Computed values

Within PBEsol, CaCd$_2$C$_3$N$_6$ (C2/m) (remark: doubtful: it relaxed to a cell whose proportions differ from the given one's by over 8%) is found to have an electron effective mass m* of 0.72 mₑ.

Within PBEsol, Li$_5$PS (P4/mmm) (+0.8% uniaxial strain along [001]) is found to have a lowest zone-center optical phonon frequency (negative if imaginary) of 168.4 1/cm, an ε$_∞$ (isotropic average) of 5.821, a n$_∞$ (orientational average) of 2.413 and an optical birefringence (extraordinary minus ordinary) of -0.007.

PdPt$_2$In$_3$ (P-3m1) was studied in r2SCAN, where its calculated band gap E$_g$ equals 0.0 eV.

Ag2HgGeSe2Te2 (Fmm2) was studied in PET-MAD-S 1.6 (machine-learned potential), where its G$_{VRH}$ equals 13.27 GPa, its polycrystalline Young's modulus (Hill) equals 36.31 GPa, its Hill-averaged Poisson ratio equals 0.368, its speed of sound (longitudinal, polycrystalline) equals 3.162 km/s, its polycrystalline transverse sound velocity equals 1.445 km/s and its θ$_D$ from the mean sound velocity equals 157.0 K.

Within HSE06, In$_2$B$_2$NSb$_3$ (P3m1) is found to have a lowest zone-center optical phonon frequency (negative if imaginary) of 28.47 1/cm.

IrAgCu$_2$ (P4/mmm) (at 2.5 GPa) was studied in LDA, where its V/N equals 13 Å³ per atom.

Within LDA, TaNbRu$_4$Rh$_2$ (P4/mmm) is found to have a V/N of 14 Å³ per atom.

Within r2SCAN, VTiCN (R3m) (at 2.5 GPa) is found to have a lowest zone-center optical phonon frequency (negative if imaginary) of 191.1 1/cm.

trichromium silicide (Pm-3n) (-3% biaxial strain in the (111) plane) was studied in PET-OMAD-S (machine-learned potential) (remark: without LO-TO splitting), where its highest-frequency Γ mode without LO–TO splitting equals 481 1/cm.

Within PBEsol, Ca$_2$InIO$_6$ (R3) is found to have a B$_0$ of 77 GPa.

Fe$_7$Ga (I4/mmm) (+1.5% biaxial strain in the (110) plane) was studied in r2SCAN+rVV10, where its V/N equals 12 Å³ per atom.

Within LDA, ordered Zr$_{0.5}$Hf$_{0.5}$O$_2$ (I4$_1$/a) is found to have a V/N of 11 Å³ per atom.

Within PBEsol+DMFT, Ti$_5$Pd (P4/mmm) is found to have a maximum dynamically screened moment of a d shell in the paramagnetic state of 0.295 Bohr magnetons, a largest instantaneous d-electron local moment of 1.700 Bohr magnetons and a m*/m$_{band}$ of 1.214.

K$_2$LuInO$_4$ (P2/m) was studied in vdW-DF-cx, where its V/N equals 15 Å³ per atom.

Cs$_4$IrO$_4$ (C2/m) was studied in r2SCANh, where its V/N equals 25 Å³ per atom.

Within MACE-MPA-0 (machine-learned potential), MgLaZnIn (F-43m) is found to have a G$_{VRH}$ of 19.74 GPa, a polycrystalline Young's modulus (Hill) of 51.73 GPa, an elastic tensor component C$_{11}$ of 73.24 GPa, an elastic tensor component C$_{12}$ of 31.64 GPa, an elastic tensor component C$_{44}$ of 19.06 GPa and a Hill-averaged Poisson ratio of 0.311.

K$_2$CdBrCl$_3$ (Cm) was studied in LAK (remark: doubtful: it includes the strain energy of another functional's geometry), where its alloy formation enthalpy from the C2/m parent compounds K$_2$CdBr$_4$ and K$_2$CdCl$_4$ equals 6.612 meV/atom.

Within r2SCAN+D3(BJ)+SOC, NbAl$_5$ (Cm) is found to have a formation energy per atom of -0.2 eV atom⁻¹.

Within rVV10, HfSn$_2$S$_5$Se (Cm) (-1.5% uniaxial strain along [001]) is found to have a calculated direct band gap of 0.388 eV.

selenium dioxide (P4$_2$/mbc) was studied in r2SCAN, where its calculated band gap E$_g$ equals 4.0 eV.

Zr$_3$Si (I4/mmm) was studied in r2SCAN, where its calculated band gap E$_g$ equals 0.0 eV. Experimentally, Zr3Si (Ti3P type, P42/n) has a band gap of 0 eV (a metal, no gap).

indium antimonate (I4$_1$/amd) (on the lattice of InPO4) was studied in DD-RSH-CAM, where its calculated direct band gap equals 4.932 eV.

Within PBEsol+DMFT, Co$_2$GeS$_4$ (I-42m) is found to have a maximum dynamically screened moment of a d shell in the paramagnetic state of 2.735 Bohr magnetons and a largest instantaneous d-electron local moment of 2.794 Bohr magnetons.

Li$_2$RhIn (F-43m) (on the lattice of Li2AgIn) was studied in HISS, where its density of states within about 0.2 eV of the Fermi energy equals 0.328 states/eV per atom and its mean Fermi speed equals 8.467 10⁵ m/s.

Within r2SCAN, KZrF5 (Immm) (-1% biaxial strain in the (001) plane) is found to have a calculated band gap E$_g$ of 6.8 eV.

Within PBEsol, CaY$_4$ (I4/m) is found to have an elastic tensor component C$_{33}$ of 52.45 GPa, an elastic tensor component C$_{44}$ of 28.91 GPa, a Drude ħω_p (rms average over x, y and z) of 3.245 eV, a basal-plane Drude plasma energy ħω_p of 2.962 eV, an intraband plasma energy for polarisation parallel to the c axis of 3.748 eV and an orientationally averaged ρλ figure of merit of 13.31 10⁻¹⁶ Ω m².

orthorhombic chromium monoboride was studied in r2SCAN, where its V/N equals 8 Å³ per atom. Experimentally, it has a volume of 8.55 Å³/atom (diffraction).

Within optB88-vdW, Ni$_7$Ag (Fm-3m) is found to have a net magnetization of 0.5 Bohr magnetons per atom.

KYS$_2$ (P-3m1) was studied in PBEsol (remark: doubtful: it relaxed to a cell whose proportions differ from the given one's by over 8%), where its V/N equals 25 Å³ per atom. Experiment gives KYS2 (R-3m) a volume of 25.54 Å³/atom (293 K, diffraction).

Within PET-OMAD-S (machine-learned potential), CaAl2As2 (R-3m) is found to have a formation energy per atom of -0.7 eV atom⁻¹.

Within PET-OMat-S (machine-learned potential), K2Na2Cd4BiAs3 (I4mm) is found to have a formation energy per atom of -0.3 eV atom⁻¹.

mercury telluride (F-43m) (-1.5% biaxial strain in the (001) plane) was studied in Stillinger-Weber (force field), where its E(ε) − E(0) equals 2.339 meV/atom and its average in-plane stress (tensile positive) equals -0.748 GPa.